crystal; space group; case; theory; remark; mean atomic volume [Å^3/atom]; expt.
NbTaSi2P2; P4mm, #99; -; PET-OMAD-S (machine-learned potential); -; 14.8; -
Sb2Se2Te; R3m; -1.2% uniaxial strain along [1-100]; LDA; -; 27.1; unstrained Sb2Se2Te (R3m): volume = 28.79 Å³/atom (diffraction)
AlCuSe2; P42/m, #84; -; LDA; -; 23.4; AlCuSe2 (I-42d): volume = 21.54 Å³/atom (diffraction)
layered perovskite MnRb2F4; -; -; r2SCAN; not the ground state; 17.7; -
MgZnSeTe; R3m; -1.6% biaxial strain in the (0001) plane; PBEsol; -; 26.7; -
TlNaSe2; P-6m2, #187; -; PBEsol; -; 27.9; -
B1 CdO; -; uniaxial [001] strain of -0.8%; PET-OMat-S (machine-learned potential); -; 13.7; unstrained CdO (Fm-3m): volume = 12.95 Å³/atom (diffraction)
Ni3Co; I4/mmm, #139; -; r2SCAN+rVV10; -; 10.4; -
HfPbO3; R3m, #160; biaxial ε∥ = -0.75%, (0001) plane; r2SCAN; -; 14.1; unstrained HfPbO3 (Pbam): volume = 14.12 Å³/atom (diffraction)
ZrNi5; Cmmm; -; PET-OMat-S (machine-learned potential); -; 12.3; -
InAgSeS; Pm, #6; -; PET-OMat-S (machine-learned potential); -; 27.4; -
RuScGe; P-62m, #189; -; SevenNet-0 (machine-learned potential); -; 16.4; -
ReV7; I4/mmm, #139; -; r2SCAN; -; 13.4; -
MoNb; Imma, #74; -; PET-MAD-S 1.6 (machine-learned potential); -; 16.8; -
Cu2ZrSc3; P4/mmm, #123; -; HSE06; -; 19.6; -
Ga6N5As; P31m, #157; -; r2SCAN; -; 12.9; -